Volume, by material and method

C6H8CdI2N4 (C2/c)
- experiment: 14.04 Å³/atom (296 K, diffraction)
- calculated, r²SCAN+rVV10: 13.45 Å³/atom

Ba3FeS5 (Pnma)
- experiment: 27.94 Å³/atom (diffraction)
- calculated, r²SCAN+rVV10: 26.73 Å³/atom

NaAlMo2O8 (C2/c)
- experiment: 14.07 Å³/atom (diffraction)
- calculated, r²SCAN+rVV10: 13.56 Å³/atom
- calculated, the RPA on the volume (on PBEsol's orbitals): 14.21 Å³/atom
- calculated, r²SCAN: 13.99 Å³/atom

C5H6Cl2GaN (P-1)
- experiment: 13.29 Å³/atom (143 K, diffraction)
- calculated, r²SCAN+rVV10: 12.61 Å³/atom

Pb2Nb2O3(SeO3)4 (C2/c)
- experiment: 15.45 Å³/atom (293 K, diffraction)
- calculated, BLYP: 17.35 Å³/atom
- calculated, HSE06: 15.96 Å³/atom
- calculated, LDA: 14.77 Å³/atom
- calculated, BEEF-vdW: 16.81 Å³/atom
- calculated, r²SCAN: 15.74 Å³/atom
- calculated, PBEsol: 15.55 Å³/atom
- calculated, PBE: 16.56 Å³/atom
- calculated, r²SCAN+D3: 15.45 Å³/atom

Pb2SiS4 (P21/c)
- experiment: 24.43 Å³/atom (diffraction)
- calculated, r²SCAN+rVV10: 24.94 Å³/atom
- calculated, r²SCAN: 25.85 Å³/atom

C10Cl8 (P21/c)
- experiment: 17.48 Å³/atom (100 K, diffraction)
- calculated, r²SCAN+rVV10: 17.13 Å³/atom

Pb2TeO5 (C2/c)
- experiment: 14.66 Å³/atom (diffraction)
- calculated, SevenNet-0 (machine-learned potential): 15.48 Å³/atom
- calculated, PBEsol: 14.7 Å³/atom
- calculated, HSE06: 14.95 Å³/atom
- calculated, r²SCAN: 14.84 Å³/atom
- calculated, HSE06+D3: 14.34 Å³/atom
- calculated, PBE: 15.52 Å³/atom
- calculated, r²SCAN+rVV10: 14.56 Å³/atom
- calculated, MACE-MPA-0 (machine-learned potential): 15.65 Å³/atom

Bi4(P2Se6)3 (P-1)
- experiment: 26.32 Å³/atom (293 K, diffraction)
- calculated, r²SCAN+rVV10: 26.56 Å³/atom

MnV2O6 (C2/m)
- experiment: 11.39 Å³/atom (diffraction)
- calculated, r²SCAN+U: 13.05 Å³/atom
- calculated, PBE: 13.62 Å³/atom
- calculated, PBEsol: 12.87 Å³/atom

NdCuGa3 (I4mm)
- experiment: 18.29 Å³/atom (200 K, diffraction)
- experiment: 18.39 Å³/atom (293 K, diffraction)
- calculated, HSE06: 18.57 Å³/atom
- calculated, r²SCAN: 18.37 Å³/atom
- calculated, MACE-MPA-0 (machine-learned potential): 18.86 Å³/atom
- calculated, HSE12: 18.51 Å³/atom
- calculated, rMS-RPBEl: 18.67 Å³/atom
- calculated, LDA+U: 17.35 Å³/atom
- calculated, PBEsol: 18.06 Å³/atom
- calculated, SevenNet-0 (machine-learned potential): 18.99 Å³/atom

Cs2Cu3ZrF12 (P21/m)
- experiment: 16.13 Å³/atom (125 K, diffraction)
- calculated, r²SCAN: 15.77 Å³/atom
- calculated, r²SCAN+U: 15.74 Å³/atom